With DFT-PBEsol, we obtain for Sr2HfTiO6 [Fm-3m, #225] an E_f of -3.31 eV atom⁻¹.

With DFT-PBEsol, we obtain for CsVO2 [P4/mmm, #123] (remark: not the ground state) an E_f of -0.23 eV atom⁻¹.

With DFT (LDA), we obtain for Al2B3N4P [Cm, #8] (remark: doubtful: it includes the strain energy of another functional's geometry) an E_f of -1.15 eV atom⁻¹.

Calculations on D0a NbNi3 with DFT-PBEsol yield an E_f of -0.33 eV atom⁻¹. In experiments on it, the formation enthalpy is -130 kJ/mol (give or take 0.049, by calorimetry).

Calculations on Mn2Fe3Co3 [Pmm2] with DFT-PBEsol (remark: doubtful) yield an E_f of -0.01 eV atom⁻¹.

With DFT-PBE, we obtain for BaGa2ZrO6 [P4/mmm, #123] (remark: doubtful: it includes the strain energy of another functional's geometry) an E_f of -2.17 eV atom⁻¹.

With PBE+D3(BJ), we obtain for niobium(V) chloride [P21/c, #14] an E_f of -1.33 eV atom⁻¹. Measurements on NbCl5 (C2/m) find a formation enthalpy of -797.7 kJ/mol (at 298 K).

With DFT (r2SCAN), we obtain for BaMn2HfO6 [R3, #146] (remark: doubtful: it includes the strain energy of another functional's geometry) an E_f of -2.75 eV atom⁻¹.

With DFT-PBEsol, we obtain for Co2RuPtSi8 [Pmm2, #25] (remark: doubtful: it includes the strain energy of another functional's geometry) an E_f of -0.47 eV atom⁻¹.

With revPBE, we obtain for FeCo2Ni [P-6m2, #187] (remark: doubtful: it includes the strain energy of another functional's geometry) an E_f of 0.07 eV atom⁻¹.

With SevenNet-l3i5 (machine-learned potential), we obtain for Mn3Co2Ni [P4/mmm, #123] an E_f of 0.00 eV atom⁻¹.

With DFT-PBE, we obtain for Au6SnGe [Pmm2, #25] an E_f of -0.02 eV atom⁻¹.